Simulation summary

Ca2FeAgO6 [R-3]
functional: PBEsol+SOC
total magnetic moment per atom: 0.33 μB per atom

Co2FeAl [Fm-3m], -2% biaxial strain in the (001) plane
functional: PBEsol+SOC
total magnetic moment per atom: 1.23 μB per atom
experiment: unstrained Co2FeAl (Fm-3m): saturation moment per atom = 1.38 μB

1T-VTe2 [P-3m1], +2.25% shear strain between [1-100] and [11-20]
functional: HSE06+D3(BJ)
total magnetic moment per atom: 0.42 μB per atom

Ti3Mg2 [R-3m]
functional: TM
total magnetic moment per atom: 0.38 μB per atom

VPb2Br6 [C2/m], in the unit cell of VPb2I6
functional: r2SCAN
total magnetic moment per atom: 0.33 μB per atom

ZnMnO3 [R-3]
functional: HSE06
total magnetic moment per atom: 0.60 μB per atom

IrNi [P4/mmm], in the unit cell of IrRh
functional: N12
total magnetic moment per atom: 0.00 μB per atom

CuAu-I-type PtMn, (110) biaxial strain, ε = +0.75%
functional: PBEsol
total magnetic moment per atom: 0.00 μB per atom

Rh2NiCu4 [I4/mmm]
functional: PBEsol
total magnetic moment per atom: 0.07 μB per atom

CrCuTe4 [P2/m]
functional: LDA
total magnetic moment per atom: 0.43 μB per atom

MnZnSe2 [P-4m2]
functional: rVV10
remark: not the ground state
total magnetic moment per atom: 1.25 μB per atom

Sc2Mn3RuSi4 [C222]
functional: r2SCAN
total magnetic moment per atom: 0.82 μB per atom

Sn2MnTe4 [C2/m]
functional: HSE06
remark: doubtful: it relaxed to a cell whose proportions differ from the given one's by over 8%
total magnetic moment per atom: 0.71 μB per atom

ScCo4Zn [F-43m], uniaxial [111] strain of +4.5%
functional: rev-vdW-DF2
total magnetic moment per atom: 0.73 μB per atom

L10 FePt [P4/mmm], at 6 GPa
functional: LDA
total magnetic moment per atom: 1.52 μB per atom
experiment: FePt (P4/mmm) at ambient pressure: net moment = 1.7 μB/atom

magnetite (Fe3O4) [Fd-3m], at 5 GPa
functional: r2SCAN
remark: doubtful: the run may have ended in a false, metastable or unconverged electronic or spin state
total magnetic moment per atom: 2.00 μB per atom
experiment: Fe3O4 (cubic inverse spinel, Fd-3m) at ambient pressure: saturation moment per atom = 0.5814 μB

Zr2VAl3 [R-3m], +2.4% axial strain along [0001] at fixed cross-section
functional: HSE12s
total magnetic moment per atom: 0.30 μB per atom

Cu2Sb-type MnAlGe
functional: vdW-DF-cx
total magnetic moment per atom: 0.69 μB per atom
experiment: saturation moment per atom = 0.567 μB (Cu2Sb type)

Zn2VO4 [Fd-3m]
functional: SOGGA
total magnetic moment per atom: 0.14 μB per atom

TaCrIr10 [C2/m]
functional: AM05+SOC
total magnetic moment per atom: 0.07 μB per atom

Cr2Se3 [R-3c]
functional: HSE06
total magnetic moment per atom: 1.20 μB per atom

LaMoO4 [C2/c]
functional: HSE06
total magnetic moment per atom: 0.17 μB per atom

MgMn2HgTe4 [Pm]
functional: BLYP
remark: not the ground state
total magnetic moment per atom: 1.25 μB per atom

CaNi4O8 [R-3m], -1% uniaxial strain along [0001]
functional: r2SCAN
total magnetic moment per atom: 0.15 μB per atom

MnCo2Ga3 [P4/mmm], (110)-plane biaxial strain: -3.6%, cell clamped out of plane
functional: HLE17
total magnetic moment per atom: 0.42 μB per atom

ZrIrCoAl [F-43m], (001) biaxial strain, ε = -1.2%
functional: vdW-DF-cx
total magnetic moment per atom: 0.24 μB per atom

Co4Zn [I4/m]
functional: r2SCAN+SOC
total magnetic moment per atom: 1.38 μB per atom

MnVCo6Ga4 [C2/m]
functional: r2SCAN+rVV10
remark: doubtful
total magnetic moment per atom: 0.58 μB per atom

MnZn2CoSe4 [P-42m], uniaxial [001] strain of +0.75%
functional: PBEsol
remark: doubtful: a reported test of magnetic order or of stability may not show what is said of it
total magnetic moment per atom: 0.25 μB per atom

Nb5Fe [P4/mmm], (001) biaxial strain, ε = +0.8%
functional: r2SCAN+rVV10
total magnetic moment per atom: 0.11 μB per atom

MnAg2AuS4 [I-42m], (001) biaxial strain, ε = -0.5%
functional: LDA+SOC
total magnetic moment per atom: 0.25 μB per atom

CoNi7 [Fm-3m], in the unit cell of CoIr7
functional: TM
total magnetic moment per atom: 0.90 μB per atom